Computed values

* Cd2GeSe4 [I-42m]: r²SCAN+rVV10 bulk elastic modulus 32 GPa
* Sc2Te [Pnma]: r²SCAN bulk elastic modulus 73 GPa
* Sr4Ag3Mn2O4S4 [Ibam]: r²SCAN bulk elastic modulus 84 GPa
* ZnAuGaS3 [P1]: r²SCAN+rVV10 bulk elastic modulus 58 GPa
* CrP (chromium phosphide) [Pnma]: r²SCAN bulk elastic modulus 86 GPa
* La3AlO [Pm-3m]: r²SCAN+rVV10 bulk elastic modulus 73 GPa
* MgTi2O5 [C2/c]: r²SCAN+U bulk elastic modulus 177 GPa; vs measured: MgTi2O5 (alloy, Cmcm): bulk modulus 158 GPa (high-pressure single-crystal X-ray diffraction)
* La7Sn3N2 [Cmmm]: r²SCAN bulk elastic modulus 60 GPa
* Y2HfN3 [P-3m1]: r²SCAN bulk elastic modulus 204 GPa
* ScWC2 [R-3m]: r²SCAN bulk elastic modulus 270 GPa
* CaMn6SiO12 [I41/acd]: r²SCAN+U bulk elastic modulus 181 GPa
* SrSc2Te4 [Pnma]: r²SCAN bulk elastic modulus 47 GPa
* TiTa2Mo [Immm]: r²SCAN+rVV10 bulk elastic modulus 190 GPa
* CaAg2SnS4 [I-42m]: r²SCAN+rVV10 bulk elastic modulus 49 GPa
* Ca3Sn2O7 [Cmc21]: r²SCAN+rVV10 bulk elastic modulus 151 GPa
* MgHfO3 (magnesium hafnate) [R3c]: r²SCAN bulk elastic modulus 172 GPa